At the DD-PBE0 level, pyrite-type SiN2 (+1.2% biaxial strain in the (001) plane) shows a calculated band gap of 6.81 eV.
According to DFT-r2SCAN, GeSb4STe6 (P-3m1, #164) (remark: doubtful: the gap is so narrow that the bands may be inverted) has a hole mass (harmonic mean over directions) of 0.091 m_e.
At the DFT-r2SCAN level, NaGaGeO4 (I-4) shows a volume of 14.3 Å³/atom.
According to rVV10, C4H6N4O3S2 (P-1, #2) has an electron effective mass of 2.69 m_e.
At the DFT-r2SCAN level, Tl2CdGeS4 (I-42m, #121) shows a volume of 25.2 Å³/atom.
At the BEEF-vdW level, WC (tungsten monocarbide) (P213, #198) shows a volume of 10.7 Å³/atom. Experimentally, WC (P-6m2) has a volume of 10.38 Å³/atom (diffraction).
According to MACE-MPA-0 (machine-learned potential), CaO2 (C2/c) has a volume of 12.9 Å³/atom.
According to TASK, SnO (tin(II) oxide) (Pmn21, #31) has a hole mass (harmonic mean over directions) of 0.736 m_e.
According to PBEsol+DMFT, Na2CuSbS4 (Amm2) has a largest lasting moment of a d shell in the paramagnet of 0.062 μB, a largest instantaneous moment of a d shell of 0.422 μB and a mass enhancement of the quasiparticles of 1.022.
At the DFT-PBEsol level, L10 CoPt (+0.5% uniaxial strain along [001]) shows a volume of 13.0 Å³/atom. Measurements on unstrained CoPt (P4/mmm) find a volume of 13.34 Å³/atom (diffraction).
According to DFT-PBEsol, Cs3PSeS2 (Cm, #8) (Cm order with 33% unlike pairs) has an energy relative to the Cm order with 67% unlike pairs of 0.503 meV/atom.
At the SevenNet-0 (machine-learned potential) level, Tl5CuO2Te (P4/mmm, #123) (remark: without LO-TO splitting) shows a highest zone-center phonon of 596 cm-1.
According to HISS, Pt2NiAgCo8 (P2/m, #10) (+2% uniaxial strain along [010]) has a calculated band gap of 0.00 eV.
According to OFR2, B20 cobalt monosilicide (-1% uniaxial strain along [111]) has a volume of 10.5 Å³/atom.
According to DFT-PBEsol, Nb2Mo5 (I4/mmm, #139) has a calculated band gap of 0.00 eV.
At the DFT-r2SCAN level, CrB-type niobium monoboride (+2% uniaxial strain along [100]) shows a lattice constant a of 3.362 Å, a lattice constant b of 8.711 Å, a lattice constant c of 3.150 Å, a density of 7.468 g/cm³, a mean distance to the nearest neighbour of 2.149 Å and a shortest distance from Nb to its first shell of neighbours of 2.424 Å. Experiment gives NbB (Cmcm) a = 3.298, b = 8.724, c = 3.166 Å (diffraction, on the paper's own axes). Experiment gives unstrained NbB (δ, CrB type, Cmcm) a density of 7570 kg/m³.
At the DFT-r2SCAN level, USbBi (P4/nmm) (+3.6% biaxial strain in the (100) plane) (remark: doubtful: the cells may be in different spin or electronic states, so their differences needn't come from the stated change) shows a volume of 30.7 Å³/atom.
According to DFT-PBEsol, Mo3Au2 (I4/mmm, #139) (on the lattice of Nb3Au2) has a density of states within about 0.2 eV of the Fermi level of 0.769 states/eV per atom, a shear modulus (Hill average) of 50.62 GPa, a Young's modulus (Hill average) of 133.9 GPa, an elastic constant C11 of 167.0 GPa, an elastic constant C12 of 125.6 GPa and an elastic constant C13 of 92.73 GPa.
According to SevenNet-0 (machine-learned potential), Ca2LaBiO6 (C2/m) (remark: without LO-TO splitting) has a highest zone-center phonon of 568 cm-1.
According to DFT-r2SCAN, Sn5STe4 (R-3m) (at 6 GPa) has a calculated band gap of 0.00 eV.
According to HISS, Mo3Ru2Cu3 (R32, #155) has a density of states within about 0.2 eV of the Fermi level of 0.378 states/eV per atom, a shear modulus (Hill average) of 83.43 GPa, a Young's modulus (Hill average) of 223.2 GPa, an elastic constant C11 of 366.8 GPa, an elastic constant C12 of 171.4 GPa and an elastic constant C13 of 165.6 GPa.
At the PET-MAD-S 1.6 (machine-learned potential) level, AuAgCl6 (P312, #149) (+1.5% biaxial strain in the (0001) plane) shows a volume of 24.2 Å³/atom.
According to rSCAN, Al4PAs3 (Amm2, #38) has a volume of 22.2 Å³/atom.
According to PET-OMat-S (machine-learned potential), In2Al5As4P3 (R3m, #160) has a formation energy of -0.42 eV/atom.
At the DFT-PBEsol level, In4GaSb2As3 (Cm) (-1% biaxial strain in the (100) plane) shows an energy relative to the unstrained cell of 2.227 meV/atom and a mean in-plane stress, positive in tension of -1.047 GPa.
At the DFT-r2SCAN level, PuIr2Si2 (P4/nmm, #129) (+2.25% uniaxial strain along [110]) (remark: not the ground state) shows a volume of 17.0 Å³/atom.
According to SevenNet-0 (machine-learned potential), Co2Pt2Ni3Al7 (P4/mmm, #123) (+2% biaxial strain in the (001) plane) has a volume of 12.8 Å³/atom.
At the DFT-r2SCAN level, Lu3AlO6 (Cmc21) (+3.6% biaxial strain in the (100) plane) shows an energy relative to the unstrained cell of 31.34 meV/atom and a mean in-plane stress, positive in tension of 11.42 GPa.
At the MACE-MPA-0 (machine-learned potential) level, Co2PtCu8 (C2/m, #12) shows a volume of 12.2 Å³/atom.
At the DFT-r2SCAN level, Zn5S2Se2Te (C2/m, #12) shows a formation energy of -0.52 eV/atom.
According to MACE-MPA-0 (machine-learned potential), Co4Cu3Al (Cm, #8) has a shear modulus (Hill average) of 65.65 GPa, a Young's modulus (Hill average) of 172.1 GPa, a Poisson's ratio (Hill average) of 0.310, a longitudinal speed of sound in a polycrystal of 5.418 km/s, a transverse speed of sound in a polycrystal of 2.841 km/s and an elastic Debye temperature of 418.3 K.
At the optB86b-vdW level, Co7Pb (I4/mmm, #139) shows a calculated band gap of 0.00 eV.